First-principles data

With DFT-PBE, we obtain for Ba2HfS4 (#139) an a of 4.964 angstrom, a c lattice constant of 15.78 angstrom, a calculated density of 4.965 g/cc, an average nearest-neighbor distance of 2.678 angstrom and a maximum first-shell Ba–neighbour separation r_max of 3.525 angstrom. Experiment gives it a = 4.834, c = 15.842 Å (powder X-ray diffraction).
Calculations on CsCdAs3O6 (#146) with DFT-r2SCAN yield an a of 9.793 angstrom, a c lattice constant of 7.989 angstrom, a calculated density of 4.250 g/cc and an average nearest-neighbor distance of 1.899 angstrom.
Calculations on CsAg3O2 (#164) ((0001) biaxial strain, ε = -1.6%) with DFT-PBE yield an a of 5.708 angstrom, a c lattice constant of 5.790 angstrom, a calculated density of 4.965 g/cc, an average nearest-neighbor distance of 2.355 angstrom, a shortest Cs–neighbor distance in the first coordination shell of 3.665 angstrom and a maximum first-shell Cs–neighbour separation r_max of 4.065 angstrom.
With PBE+D3(BJ), we obtain for WReSnSe6 (#8) ((001) biaxial strain, ε = +1%) an a of 12.12 angstrom, a lattice parameter b of 3.210 angstrom, a c lattice constant of 10.48 angstrom, a calculated density of 8.175 g/cc, an average nearest-neighbor distance of 2.582 angstrom and a shortest W–neighbor distance in the first coordination shell of 2.540 angstrom.
With DFT-r2SCAN, we obtain for high quartz (SiO2) an a of 5.059 angstrom, a c lattice constant of 5.541 angstrom, a calculated density of 2.437 g/cc and an average nearest-neighbor distance of 1.608 angstrom. Experimentally, it has a = 5.02, c = 5.48 Å (high-quartz, high-temperature form) and a density of 2.53 g/cm³ (β-quartz).
With DFT-r2SCAN, we obtain for PdPt2Co3O6 (#12) (under an applied pressure of 8 GPa) an a of 4.836 angstrom, a lattice parameter b of 8.377 angstrom, a c lattice constant of 6.118 angstrom, a calculated density of 10.69 g/cc, an average nearest-neighbor distance of 1.905 angstrom and a shortest Co–neighbor distance in the first coordination shell of 1.878 angstrom.
Calculations on Mg3HgSTe3 (Pmm2) (-1% uniaxial strain along [100]) with DFT-PBEsol yield an a of 4.408 angstrom, a lattice parameter b of 8.955 angstrom, a c lattice constant of 6.229 angstrom, a calculated density of 4.650 g/cc, an average nearest-neighbor distance of 2.626 angstrom and a shortest S–neighbor distance in the first coordination shell of 2.446 angstrom.
Calculations on Dy2MnIr5B2 (#127) with DFT-PBE yield an a of 9.603 angstrom and a c lattice constant of 3.163 angstrom.
With DFT-PBEsol, we obtain for arsenopyrite FeAsS ((100) biaxial strain, ε = +1%) an a of 5.664 angstrom, a lattice parameter b of 5.661 angstrom, a c lattice constant of 5.753 angstrom, a calculated density of 6.342 g/cc, an average nearest-neighbor distance of 2.239 angstrom and a shortest As–neighbor distance in the first coordination shell of 2.371 angstrom. In experiments on FeAsS (P21/c), a = 5.761, b = 5.684, c = 5.767 Å (single crystal, 298 K, single-crystal X-ray diffraction, on the paper's own axes). In experiments on unstrained FeAsS (arsenopyrite, P21/c), the density is 6 g/cm³.
With PBE+U, we obtain for SrNi2PbO6 (Amm2) an a of 3.874 angstrom, a lattice parameter b of 7.607 angstrom and a c lattice constant of 8.023 angstrom.
With DFT-PBE, we obtain for In5AlP6 (Pm) (-1% biaxial strain in the (001) plane) an a of 7.127 angstrom, a lattice parameter b of 4.117 angstrom, a c lattice constant of 10.24 angstrom, a calculated density of 4.349 g/cc, an average nearest-neighbor distance of 2.498 angstrom and a shortest In–neighbor distance in the first coordination shell of 2.535 angstrom.
Calculations on Fe5B2Si (#140) ((001) biaxial strain, ε = -0.8%) with DFT-PBE yield an a of 5.463 angstrom, a c lattice constant of 10.38 angstrom, a calculated density of 7.050 g/cc, an average nearest-neighbor distance of 2.094 angstrom, a shortest Si–neighbor distance in the first coordination shell of 2.350 angstrom and a maximum first-shell Si–neighbour separation r_max of 2.596 angstrom. In experiments on unstrained Fe5B2Si (Cr5B3 type, I4/mcm), a = 5.54, c = 10.32 Å.
Calculations on InCl (#63) (uniaxial strain ε = -1.2% along [010]) with DFT-PBEsol yield an a of 4.254 angstrom, a lattice parameter b of 11.75 angstrom, a c lattice constant of 4.386 angstrom, a calculated density of 4.553 g/cc, an average nearest-neighbor distance of 2.818 angstrom and a shortest In–neighbor distance in the first coordination shell of 2.818 angstrom. Measurements on unstrained InCl (Cmcm) find a density of 4.18 g/cm³ (red form).
Calculations on InGa3Al2Sb6 (#8) (uniaxial strain ε = -1.6% along [010]) with DFT-PBEsol yield an a of 22.88 angstrom, a lattice parameter b of 4.317 angstrom, a c lattice constant of 7.632 angstrom, a calculated density of 5.192 g/cc, an average nearest-neighbor distance of 2.657 angstrom and a shortest Sb–neighbor distance in the first coordination shell of 2.621 angstrom.
Calculations on Ta3Si3C5 (#8) ((001) biaxial strain, ε = +2%) with DFT-PBEsol yield an a of 4.626 angstrom, a lattice parameter b of 10.22 angstrom, a c lattice constant of 5.459 angstrom, a calculated density of 9.607 g/cc, an average nearest-neighbor distance of 1.938 angstrom and a shortest Si–neighbor distance in the first coordination shell of 1.821 angstrom.
With DFT-PBE, we obtain for Ag3AuIn4N4I4 (#5) (uniaxial strain ε = -1.2% along [010]) an a of 7.794 angstrom, a lattice parameter b of 12.84 angstrom, a c lattice constant of 7.997 angstrom, a calculated density of 6.407 g/cc, an average nearest-neighbor distance of 2.333 angstrom and a shortest Au–neighbor distance in the first coordination shell of 2.102 angstrom.
Calculations on LiCa4GaAs4 (#8) (uniaxial strain ε = +1.6% along [001]) with DFT-PBE yield an a of 15.95 angstrom, a lattice parameter b of 4.227 angstrom, a c lattice constant of 7.342 angstrom, a calculated density of 3.601 g/cc, an average nearest-neighbor distance of 2.686 angstrom and a shortest As–neighbor distance in the first coordination shell of 2.473 angstrom.
With DFT-PBEsol, we obtain for Cs4GaVAs4 (#23) ((010) biaxial strain, ε = -2.4%) an a of 6.068 angstrom, a lattice parameter b of 7.970 angstrom, a c lattice constant of 14.07 angstrom, a calculated density of 4.645 g/cc, an average nearest-neighbor distance of 2.794 angstrom and a shortest As–neighbor distance in the first coordination shell of 2.372 angstrom.
With DFT-r2SCAN, we obtain for YScO3 (#148) an a of 5.551 angstrom, a c lattice constant of 14.73 angstrom, a calculated density of 4.610 g/cc, an average nearest-neighbor distance of 2.117 angstrom and a shortest interatomic distance involving Sc of 2.093 angstrom. In the lab, YScO3 (perovskite, Pnma) shows a density of 4.931 g/cm³ (from unit-cell volume).
Calculations on trigonal Te with DFT-PBE yield an a of 4.516 angstrom, a c lattice constant of 5.954 angstrom, a calculated density of 6.044 g/cc and an average nearest-neighbor distance of 2.891 angstrom. Experiment gives it a = 4.46, c = 5.93 Å (A8) and a density of 6.24 g/cm³ (hexagonal-rhombohedral, 293 K).
With DFT-PBEsol, we obtain for C15 EuPd2 an a of 7.664 angstrom, a calculated density of 10.77 g/cc and an average nearest-neighbor distance of 2.866 angstrom. Experimentally, it has a = 7.763 Å.
With DFT-PBE, we obtain for hcp Au ((11-20) biaxial strain, ε = -0.8%) an a of 2.915 angstrom, a c lattice constant of 4.834 angstrom, a calculated density of 18.18 g/cc, an average nearest-neighbor distance of 2.915 angstrom, a shortest Au–neighbor distance in the first coordination shell of 2.915 angstrom and a maximum first-shell Au–neighbour separation r_max of 2.966 angstrom. When unstrained Au (Fm-3m) is measured, the density is 19.3 g/cm³ (pure). When unstrained Au (P63/mmc) is measured, a = 2.9, c = 4.88 Å (diffraction).
With DFT-PBEsol, we obtain for K3ZnH5 (#140) an a of 7.347 angstrom, a c lattice constant of 10.99 angstrom, a calculated density of 2.101 g/cc, an average nearest-neighbor distance of 2.116 angstrom, a shortest H–neighbor distance in the first coordination shell of 1.643 angstrom and a maximum first-shell H–neighbour separation r_max of 2.748 angstrom. In the lab, it shows a = 7.582, c = 11.167 Å (diffraction).
With DFT-PBE, we obtain for SrPSe3 (#14) ((001) biaxial strain, ε = +1.5%) an a of 7.229 angstrom, a lattice parameter b of 8.015 angstrom, a c lattice constant of 11.94 angstrom, a calculated density of 4.180 g/cc, an average nearest-neighbor distance of 2.414 angstrom and a shortest Sr–neighbor distance in the first coordination shell of 3.222 angstrom. As measured, SrPSe3 (P21/c) has a = 6.963 Å (single crystal, single-crystal X-ray diffraction, on the paper's own axes).